Simulation summary

formula & symmetry & case & functional & remark & result & experiment \\
\hline
monoclinic yttrium gallium aluminum nitride YGa$_2$AlN$_4$ & Pm & +1.6% biaxial strain in the (001) plane, other dimensions held & PBEsol & - & strain energy E$_s$ 6.333 meV per atom; avg. in-plane stress (+ = tension) 5.336 GPa & - \\
trigonal Mg$_2$Cd$_4$S$_3$Se$_3$ & P3m1 & on the lattice of Mg2Zn4S3Se3 & HSE06 & - & calculated electronic band gap 2.35 eV & - \\
tetragonal silver copper fluoride AgCuF$_2$ & P4/mmm & - & SevenNet-l3i5 (machine-learned potential) & - & volume 14.2 Å3/atom & - \\
PbSiGe2 & P-4m2 & - & r²SCAN & - & volume 26.0 Å3/atom & - \\
rhombohedral W-Mn compound WMn & R$\bar{3}$m & - & PBEsol & not the ground state & density 14.56 g cm⁻³; mean nearest-neighbor separation 2.606 Å; unit cell dimension a 2.761 Å; c-axis lattice parameter 12.37 Å; closest interatomic contact involving tungsten 2.606 Å & - \\
Ag & Fm-3m & - & GFN1-xTB (tight binding) & - & volume 18.9 Å3/atom & volume = 17.05 Å³/atom (293 K, diffraction) \\
trigonal Al$_4$Te$_2$SeS & P3m1 & +2% uniaxial strain along [1-100], other dimensions held & GLLB-SC & - & conduction-band effective mass 0.44 m_e & - \\
La3AlB & Pm-3m & - & PBE & - & density of states within about 0.2 eV of the Fermi energy 1.029 states/eV per atom; Voigt–Reuss–Hill shear modulus 24.95 GPa; E$_{Hill}$ 63.28 GPa; elastic stiffness coefficient c$_{11}$ 81.72 GPa; elastic stiffness coefficient c$_{12}$ 27.28 GPa; elastic stiffness coefficient c$_{44}$ 23.55 GPa & - \\